DFT (PBEsol) run on NbPt (P4/nmm) finished: average DOS within approximately ±0.2 eV of the Fermi level = 0.647 states/eV per atom, mean Fermi velocity ⟨v_F⟩ = 4.762 10⁵ m/s, shear modulus (VRH average) = 67.13 GPa, VRH Young's modulus = 183.9 GPa, single-crystal elastic constant C11 = 360.4 GPa, single-crystal elastic constant C12 = 142.4 GPa
PET-MAD-S 1.6 (machine-learned potential) run on Sr2RhZn (Amm2) finished: mean atomic volume = 27.9 Å3/atom
HSE06 hybrid DFT run on Cd5ZnSSe5 (R3), biaxially strained by +1% in the (0001) plane, cell otherwise fixed finished: calculated smallest valence-to-conduction band gap at the same k-point = 1.715 eV, elastic strain energy = 2.056 meV/atom, mean biaxial stress (tension positive) = 1.180 GPa
DFT (PBEsol) run on CuAlSe2 (P4_2/m), biaxially strained by +2.25% in the (001) plane finished: mean atomic volume = 25.8 Å3/atom; vs experiment: unstrained CuAlSe2 (I-42d): volume 21.54 Å³/atom (diffraction)
DFT (PBEsol) run on SrPbCl4 (R-3m), m/n superlattice, m = 1, n = 1 finished: total (electronic + ionic) dielectric constant = 17.1
r2SCAN meta-GGA run on ordered IrIn0.5Ga0.5 (P4/mmm) finished: in-plane ρ_0 × λ (⊥ c) = 14.62 10⁻¹⁶ Ω m², ρ × λ parallel to the c axis = 8.531 10⁻¹⁶ Ω m²
PET-OMat-S (machine-learned potential) run on YVB4 (P6/mmm) finished: mean atomic volume = 9.7 Å3/atom
r2SCAN meta-GGA run on TaNbC (Fmmm) finished: enthalpy of formation = -0.21 eV/atom
SevenNet-0 (machine-learned potential) run on TaVIr6Al4 (I4/mmm), +1.2% axial strain in the [001] direction finished: mean atomic volume = 14.2 Å3/atom
DFT-LDA run on Cd4HgSe5 (R3m), at 4 GPa (remark: doubtful: the gap is so narrow that the bands may be crossed or inverted) finished: calculated E_gap = 0.04 eV
SevenNet-l3i5 (machine-learned potential) run on GeTl2Se2O8 (R-3m) finished: enthalpy of formation = -0.76 eV/atom
DFT-LDA run on MgZnGeO4 (Imma) finished: ε_∞ (isotropic average) = 3.914, orientationally averaged refractive index in the long-wavelength limit = 1.978
PBEsol+DMFT run on TiSi3C4 (P3m1) finished: largest paramagnetic-state d-shell local moment at long times = 0.045 μ_B, maximum instantaneous local moment of a d shell = 1.469 μ_B
r2SCAN meta-GGA run on LaAgPb (P6_3mc) (remark: without LO-TO splitting) finished: maximum zone-center phonon frequency (no LO-TO splitting) = 134 1/cm
HSE06 hybrid DFT run on MgO2 (Pa-3) finished: calculated E_gap = 6.30 eV; vs experiment: MgO2 (Pa-3): optical gap 4.41 eV (nanostructure, UV-Vis absorption)
WC run on WC-type ZrTe, +1.5% axial strain in the [11-20] direction finished: mean atomic volume = 24.0 Å3/atom; vs experiment: unstrained ZrTe (P-6m2): volume 23.63 Å³/atom (diffraction)